## Co8Pt3 (space group I4/mmm)
r²SCAN results
energy of formation: 0.0 eV per atom

## hexagonal AuCaSb (space group P6_3/mmc)
r²SCAN+rVV10 results
energy of formation: -0.9 eV per atom

## T-type ytterbium(III) sulfide
r²SCAN results
energy of formation: -2.0 eV per atom

## tetragonal Hf5Te4 (space group I4/m)
r²SCAN results
energy of formation: -0.7 eV per atom

## olivine-type Mn2SiS4 (space group Pnma)
r²SCAN results
energy of formation: -1.0 eV per atom

## orthorhombic Cd5Au2Ca (space group Immm)
GGA-PBEsol results
energy of formation: -0.3 eV per atom

## SrZn(CO3)2 (space group R-3)
r²SCAN+rVV10 results
energy of formation: -2.0 eV per atom

## trigonal Al2BaGe2 (space group P-3m1)
r²SCAN results
energy of formation: -0.5 eV per atom

## monoclinic GeSi2Se6 (space group C2/c)
r²SCAN results
energy of formation: -0.4 eV per atom

## tetragonal Sn3Pd7Mn2 (space group I4/mmm)
r²SCAN results
energy of formation: -0.5 eV per atom

## AlNaSi2O6 jadeite
r²SCAN results
energy of formation: -3.0 eV per atom
measured: formation enthalpy = -3030.9 kJ/mol (jadeite, 298 K)

## hexagonal Ga3Ti5O (space group P6_3/mcm)
r²SCAN results
energy of formation: -1.1 eV per atom

## hexagonal InLuO3 (space group P6_3cm)
r²SCANh results
energy of formation: -2.8 eV per atom

## monoclinic MnC4N4H20Te2 (space group C2/c)
r²SCAN+rVV10 results
energy of formation: -0.3 eV per atom

## trigonal Ga2TaZr3N2 (space group P3m1)
r²SCAN results
energy of formation: -1.1 eV per atom

## tetragonal scandium monocarbide (space group I4/mmm)
r²SCAN results
energy of formation: -0.2 eV per atom

## monoclinic CoFeAs4 (space group P2/m)
r²SCAN results
energy of formation: -0.2 eV per atom

## Mo3Mn3B8 (space group Pmm2)
r²SCAN results
energy of formation: -0.4 eV per atom

## Fe4Ni5Zn (space group Pmmm)
r²SCAN results
energy of formation: -0.1 eV per atom

## orthorhombic CuRu6Ta5 (space group Immm)
r²SCAN results
energy of formation: -0.4 eV per atom

## rhombohedral SnLa3O6 (space group R-3)
HSE06 results
energy of formation: -3.0 eV per atom

## A15 V3As
r²SCAN results
energy of formation: -0.5 eV per atom

## cubic VMn2Ge (space group Fm-3m)
r²SCAN results
energy of formation: -0.2 eV per atom

## monoclinic YLi5O4 (space group P2/m)
r²SCAN results
energy of formation: -2.4 eV per atom

## monoclinic CAsON2S2F5 (space group P2_1/c)
r²SCAN results
energy of formation: -1.2 eV per atom

## BaAuO2 (space group C2/m)
r²SCAN results
energy of formation: -1.6 eV per atom

## orthorhombic V2ScO6 (space group Pnc2)
r²SCAN+U results
energy of formation: -2.8 eV per atom

## PdAu3In (space group Cmcm)
r²SCAN results
energy of formation: -0.3 eV per atom

## cubic Al16Co7Ti6 (space group Fm-3m)
r²SCAN results
energy of formation: -0.5 eV per atom

## triclinic LiMn2(PO4)2·2H2O (space group P1)
r²SCAN+U results
energy of formation: -2.0 eV per atom

## rhombohedral antimony telluride
r²SCAN+rVV10 results
energy of formation: -0.1 eV per atom
measured: formation enthalpy = -59.05 kJ/mol (powder, 298 K, EMF with glycerol electrolyte)

## CuVP2S6 (space group P1)
r²SCAN+rVV10 results
energy of formation: -0.5 eV per atom